crystal	symmetry	system	theory	result	observed
monoclinic AgLi₁₂Pa₃Se₁₆	C2	-	r2SCAN	net magnetic moment 0.0 μB/atom	-
antiperovskite Eu₃OSn	-	-	r2SCAN	volume 25 Å³/atom	-
Y3AgS	Pnma	-	r2SCAN	net magnetic moment 0.0 μB/atom	-
hexagonal LiPSn	P6₃mc	-	HSE06	computed band gap 0.8 eV	-
tetragonal lead(IV) sulfide	I4/mcm	-	r2SCAN+rVV10, for its lowest face	surface energy 0.42 J/m²; ionisation energy of the face 4.30 eV	-
cubic calcium copper ruthenate	Im-3	(100)-oriented surface	r2SCAN	adsorption energy of O by r2SCAN 1.14 eV; adsorption energy of OOH by r2SCAN 2.73 eV; adsorption energy of O less that of OOH by r2SCAN -1.59 eV	-
triclinic tungsten nitride trichloride	P-1	-	r2SCAN+D4	volume 25 Å³/atom	-
monoclinic Ga₁₃Rh₄	C2/m	(11-1)-oriented surface	r2SCAN	surface energy 0.6 J/m2	-
tetragonal tantalum tetratelluride	P4/mcc	-	PBEsol	volume 29 Å³/atom	TaTe4 (P4cc): volume = 28.89 Å³/atom (diffraction)
La4AgO7	C2/m	(111) surface	r2SCAN	ionization energy 4.7 eV	-
cubic cadmium oxide	Fm-3m	reaction: release_O2	the RPA on a reaction (on r2SCAN's orbitals)	energy to give off O2 by the RPA 5.04 eV per molecule	-
rhombohedral BrFHLa	R-3m	-	an estimate of Ce³⁺'s light (r2SCAN+U ΔSCF and a learned potential's force constants, scaled to measurement)	estimated energy of Ce³⁺'s 5d-4f emission 3.59 eV	-
orthorhombic AgK₂TaTe₄	Fddd	-	r2SCAN+rVV10	net magnetic moment 0.0 μB/atom	-
monoclinic In₂Pd₅Pt₅	C2/m	-	r2SCAN	net magnetic moment 0.0 μB/atom	-
cubic Be₃Se₄Zn	P-43m	-	r2SCAN	formation energy -0.9 eV/atom	-
tetragonal calcium metaantimonate	P4₂/mnm	-	r2SCAN+rVV10	bulk modulus 177 GPa	-